Simulation summary

Within DFT (PBE), Fe₂Sn intermetallic in No. 227 is found to have a heat of formation of 0.16 eV/atom.
the niobium cobalt silicide NbCoSi in No. 62 was studied in DFT (PBEsol), where its ρ equals 7.64 g cm⁻³ and its electronic density of states at the Fermi level N(E_F) equals 0.28 per eV per atom.
Within r2SCAN+rVV10, NbCu₄S₄Cl in No. 46 is found to have a magnetic moment of 0.00 μB/atom.
Within r2SCAN+U, the copper manganese chromium oxide CuMnCrO₄ in No. 10 is found to have a calculated band gap of 0.10 eV.
FeCoB in Fmmm was studied in r2SCAN meta-GGA, where its heat of formation equals -0.21 eV/atom.
B1 rubidium bromide was studied in AFQMC on the volume (with the RPA's size correction and r2SCAN+rVV10's curve), where its V_AFQMC equals 39.79 Å³/atom and its bulk modulus K calculated with AFQMC equals 15 GPa. Measurements on RbBr (Fm-3m) find a volume of 40.65 Å³/atom (diffraction) and a bulk modulus of 16 GPa (4.2 K).
Within r2SCAN meta-GGA, purple plague (AuAl₂) in No. 140 is found to have a ρ of 8.04 g cm⁻³, an energy relative to competing phases of 308 meV per atom, an energy of cohesion of 3.71 eV/atom and an electronic density of states at the Fermi level N(E_F) of 0.33 per eV per atom. When AuAl2 (fcc, Fm-3m) is measured, the density is 7.71 g/cm³ (X-ray density from lattice constant).
the cesium lanthanum lutetium oxide Cs₂LaLuO₄ in No. 12 was studied in r2SCAN meta-GGA, where its cell volume per atom equals 19.5 Å³/atom.
Within r2SCAN+U, o-terbium manganite (remark: 4f moments left out) is found to have a magnetic moment of 0.80 μB/atom.
Si₅TeO₁₂ in No. 5 was studied in r2SCAN meta-GGA, where its cell volume per atom equals 14.0 Å³/atom.
the cesium lithium lanthanum fluoride Cs₂LiLaF₆ in No. 225 was studied in r2SCAN0, where its heat of formation equals -3.61 eV/atom.
the potassium cobalt oxide KCoO₂ in No. 33 was studied in r2SCAN+U, where its cell volume per atom equals 15.2 Å³/atom. Experimentally, KCoO2 (P4/nmm) has a volume of 14.36 Å³/atom (diffraction).
Within r2SCAN meta-GGA, Tl2BeBr4 in P42/mcm is found to have a cell volume per atom of 31.1 Å³/atom.
Within HSE06 hybrid DFT, the potassium gold sulfide KAu₃S₂ in No. 166 is found to have a calculated minimum direct energy gap of 3.81 eV.
Within r2SCAN+U, the rubidium zinc chromium fluoride Rb₂ZnCrF₆ in No. 123 is found to have an energy relative to competing phases of 41 meV per atom.
LuNiPb intermetallic in No. 62 was studied in r2SCAN meta-GGA, where its K_0 equals 98 GPa.
rubidium hexafluoroplumbate (Rb₂PbF₆) in No. 225 was studied in HSE06 hybrid DFT, where its calculated minimum direct energy gap equals 5.62 eV.
the calcium lutetium tantalum nitride CaLuTa₂N₄ in No. 58 was studied in r2SCAN meta-GGA, where its heat of formation equals -1.56 eV/atom.
Mg₇Si₂Sb₂ in No. 35 was studied in r2SCAN+rVV10, where its magnetic moment equals 0.00 μB/atom.
ordered RbTa₀.₅Nb₀.₅Se₃ in No. 8 was studied in r2SCAN+rVV10, where its heat of formation equals -1.13 eV/atom.
Within r2SCAN+rVV10, P8Cl in C2/m is found to have a K_0 of 30 GPa.
Within HSE06 hybrid DFT, Ca2ThI6 in P21/m is found to have a calculated minimum direct energy gap of 0.69 eV.
the rubidium lithium arsenide RbLi₂As in No. 59 was studied in HSE06 hybrid DFT, where its calculated minimum direct energy gap equals 1.30 eV.
half-Heusler BiPdGd was studied in r2SCAN+rVV10, where its heat of formation equals -1.02 eV/atom.
Ni₃Na₄TeO₈ in No. 166 was studied in r2SCAN meta-GGA (remark: the magnetic order is undecided), where its magnetic moment equals 0.00 μB/atom.
Within r2SCAN meta-GGA, Li₅GeN₃ in No. 9 is found to have a heat of formation of -0.62 eV/atom.
Within r2SCAN meta-GGA, UBaSb₂N in No. 129 is found to have a ρ of 7.75 g cm⁻³, an energy relative to competing phases of 146 meV per atom, an energy of cohesion of 4.60 eV/atom and an electronic density of states at the Fermi level N(E_F) of 0.83 per eV per atom.
MgPtGa₂ intermetallic in No. 63 was studied in r2SCAN meta-GGA, where its modulus of rigidity (G) equals 27 GPa and its elastic modulus equals 74 GPa.
H₆OSiF₂ in No. 1 was studied in r2SCAN+D3, where its calculated band gap equals 6.29 eV.
vanadium(II) fluoride (VF₂) in No. 136 was studied in r2SCAN meta-GGA, where its ρ equals 3.98 g cm⁻³ and its energy of cohesion equals 5.19 eV/atom. As measured, it has a density of 3960 kg/m³ (tetragonal).
Within r2SCAN meta-GGA, LiRuB in Fddd is found to have a ρ of 5.45 g cm⁻³, an energy of cohesion of 4.95 eV/atom and an electronic density of states at the Fermi level N(E_F) of 0.47 per eV per atom.
NiCu₃ intermetallic in No. 221 was studied in r2SCAN meta-GGA, where its ρ equals 9.30 g cm⁻³, its energy relative to competing phases equals 32 meV per atom, its energy of cohesion equals 4.05 eV/atom and its electronic density of states at the Fermi level N(E_F) equals 0.47 per eV per atom.